Computed values

Task: estimate the r2SCAN+rVV10 result for InBi3Te6 (No. 166).
Answer: average volume per atom 34.2 A^3/atom

Task: estimate the r2SCAN+rVV10 result for Hf5Te4 (No. 87).
Answer: average volume per atom 23.8 A^3/atom

Task: estimate the r²SCAN result for ScZn2 (P63/mmc).
Answer: average volume per atom 16.5 A^3/atom

Task: estimate the r2SCAN+U result for WHf7Cr8F48 (No. 139).
Answer: average volume per atom 17.2 A^3/atom

Q: What does HSE give for ordered Cd0.125Zn0.875O (No. 8)?
A: The average volume per atom is 12.4 A^3/atom.

Q: What does r²SCAN give for Hg5Gd (No. 65)?
A: The average volume per atom is 24.1 A^3/atom.

Task: estimate the r²SCAN result for Ni4Ir2In2C (P4/mmm).
Answer: average volume per atom 12.8 A^3/atom

Task: estimate the r2SCAN+U result for FeCuAg2O4 (No. 12).
Answer: average volume per atom 12.4 A^3/atom

Task: estimate the r2SCAN+rVV10 result for δ-TaN (No. 225) (no spin).
Answer: average volume per atom 10.6 A^3/atom
When TaN (P6/mmm) is measured, the volume is 11.31 Å³/atom (diffraction).

Q: What does r2SCANh give for Nb3BiO9 (No. 4) (no spin)?
A: The average volume per atom is 13.0 A^3/atom.

Task: estimate the r2SCAN+rVV10 result for ordered Cs1.875K0.125TaI6 (No. 216).
Answer: average volume per atom 41.8 A^3/atom

Q: What does r²SCAN give for Zr6Si2O15 (No. 8)?
A: The average volume per atom is 11.2 A^3/atom.

Task: estimate the r²SCAN result for pyrochlore Mo2Eu2O7.
Answer: average volume per atom 13.0 A^3/atom

Q: What does r²SCAN give for In4Co (No. 123) (no spin)?
A: The average volume per atom is 22.8 A^3/atom.

Q: What does HSEsol give for ordered Mg0.25Hg0.25Cd0.5Se (No. 121)?
A: The average volume per atom is 27.5 A^3/atom.

Q: What does r²SCAN give for tau-AlNi20B14?
A: The average volume per atom is 8.5 A^3/atom.